First-principles data

## PrNiB₂ (#38)
MACE-MPA-0 (machine-learned potential) results
remark: not the ground state; doubtful: it relaxed to a cell whose proportions differ from the given one's by over 8%
mean atomic volume: 14.8 A^3/atom

## Cs₂ThCl₅I (#107)
r²SCAN results
mean atomic volume: 38.6 A^3/atom

## SrSnO₃ (#63), -1.6% [100] uniaxial strain
r²SCAN results
mean atomic volume: 13.1 A^3/atom
lab value: unstrained SrSnO3 (Pnma): volume 13.13 Å³/atom (diffraction)

## NaScTe2 (P-3m1)
DFT-LDA results
mean atomic volume: 27.1 A^3/atom

## Sr₃Ti₂ZrO₉ (#164), biaxially strained by -1.2% in the (0001) plane
r²SCAN results
mean atomic volume: 12.5 A^3/atom

## CuAuSn (#107)
GGA-PBEsol results
mean atomic volume: 17.4 A^3/atom

## CrNb2CN2 (Immm), +1.5% biaxial strain in the (010) plane
HSE results
mean atomic volume: 10.5 A^3/atom

## Mo₄Cr (#2)
PET-OMat-S (machine-learned potential) results
mean atomic volume: 15.0 A^3/atom